Computed values

compound; space group; case; method; remark; result; measured
bcc Cr; -; -; PBEsol; doubtful; "lattice constant a 2.811 Å; density 7.771 g/cm³; mean distance to the nearest neighbour 2.435 Å; mean distance from Cr to its 8 nearest neighbours 2.435 Å"; a = 2.88 Å, density = 7.19 g/cm³ (bcc, 293 K)
ordered Ga0.6Al0.4As0.4Sb0.6 (010); Cm; 8.4 Å thick film; PBEsol; -; computed band gap 0.74 eV; -
ordered W0.5Mo0.5S2; Cm; ultrathin sheet, 2-layer; HSE06@PBE; doubtful; ionization potential 5.56 eV; -
ordered CdSe0.5Te0.5; R3m; neutral antisite Se on the Te sublattice, -1.2% equibiaxial strain in (0001) ∥ cubic {111}, supercell size: 28 atoms; PBE; -; "mean outward shift of the defect site's first shell of neighbours -0.132 Å; largest shift of a host atom 0.133 Å"; -
Lu2GeSiO7; Cm; -; r2SCAN; -; volume 13.1 Å³ per atom; -
ScP (11-20); P63/mmc; 3.7 Å thick film; PBEsol; -; electron affinity 4.39 eV; -
BN; P-6m2; sheet, 2 layers; LDA; doubtful; electron affinity 1.81 eV; BN (cubic, F-43m): electron affinity = -0.3 eV
SnGe2SSe2; P3m1; (11-20) surface, 4.0 Å film; PBEsol; -; "mean distance to the nearest neighbour 2.527 Å; distance between the film's outermost nuclei 2.220 Å; shortest distance between two atoms 2.424 Å"; -
ordered Si0.5Ge0.5; Cm; neutral vacant Si site (site 6 of 6), Si-rich environment, 36 atoms per supercell; PBEsol; -; defect formation energy 2.99 eV; -
ordered Ta0.5Nb0.5As0.5P0.5 (100); Imm2; 10.2 Å thick film; PBE; -; surface energy 2.33 J/m²; -
ordered PbZr0.5Ti0.5O3; Pmm2; -; PBEsol; -; "lattice constant a 4.008 Å; lattice constant b 7.932 Å; lattice constant c 4.274 Å"; -
MAX-phase Nb2GaC; -; neutral vacant C site, 32-atom supercell; PBEsol; -; density of states within about 0.4 eV of the Fermi level 0.471 states/eV per atom; -
lonsdaleite (C); P63/mmc; (0001) surface, 8.3 Å film, hydrogen-capped; LDA; doubtful: it includes the strain energy of another functional's geometry; surface energy relative to the bulk and H2 molecules -1.125 J/m²; -
LiMnAs; P4/nmm; neutral Li vacancy, 24-atom cell, from the pure elements; PET-OMat-S (machine-learned potential); -; defect formation energy 0.81 eV; -
GaB3Sb4; P-43m; -; LDA; -; bulk modulus 91 GPa; -
GeSb2Se4; R3m; sheet, 2 layers; r²SCAN+rVV10; doubtful; work function 5.81 eV; -
ordered Ge0.5Si0.5SO; C2; -; r2SCAN; -; hole mass (harmonic mean over directions) 1.232 m_e; -
PtNiSi2; Pmn21; (100) surface, 5.3 Å film; PBEsol; -; density of states within about 0.2 eV of the Fermi level 0.450 states/eV per atom; -
K4ZnP2 (11-20); R-3m; 11.2 Å thick film; PET-OMat-S (machine-learned potential); -; surface energy 0.26 J/m²; -
ordered Zr0.5Ti0.5Se1.5Te0.5; Pm; -; r²SCAN+D3(BJ); -; density of states within about 0.2 eV of the Fermi level 0.168 states/eV per atom; -
ordered In0.5Al0.5N; I-42d; neutral vacant N site, 32-atom cell, chemical potentials of the pure elements; SevenNet-l3i5+D3(BJ) (machine-learned potential); -; defect formation energy 3.54 eV; -
Zn3SSe2; Cmc21; -; HSE06@PBE; -; computed smallest direct gap 2.738 eV; -
ordered Rb0.5K0.5Sn4P3O12; R3; -; PBE; -; volume 18.9 Å³ per atom; -
ordered In0.75Ga0.25N; P-43m; neutral antisite In on the Ga sublattice, 32-atom supercell; PBEsol; -; computed gap between filled and empty levels 0.000 eV; -
K2Au3; Immm; (100) surface, 9.7 Å film; r²SCAN+D4; doubtful; work function 2.77 eV; -
AlSb (110); -; 8.7 Å thick film; RPBE+D3; -; ionization potential 4.80 eV; ionisation energy = 5.22 eV (single crystal, (110) face, 2e+17 carriers per cm³, 300 K, p-type, photoemission threshold)
K2SbNbO6; Pmm2; neutral vacant Sb site, 40-atom supercell; PBEsol; -; largest spin moment on one atom 0.512 μB; -
Hf2CN; P4/mmm; B incorporated on the C sublattice, 25% B doping; PBEsol; -; "lattice constant a 3.232 Å; lattice constant c 4.562 Å; mean distance from the doped site to its 6 nearest neighbours 2.298 Å; change in volume per atom 1.289 %"; -
HfSnSe2Te2; Pm; ultrathin sheet, 2-layer; rev-vdW-DF2; doubtful; density of states within about 0.2 eV of the Fermi level 0.255 states/eV per atom; -
InCu3O2; R-3m; -; WC; -; elastic constant C44 2.30 GPa; -
M'-YTaO4; P2/c; (010) surface, 10.8 Å film; PBE; -; ionization potential 7.64 eV; -
anti-NiAs-type NbN (11-20); -; 7.4 Å thick film; PBEsol; -; surface energy 2.94 J/m²; -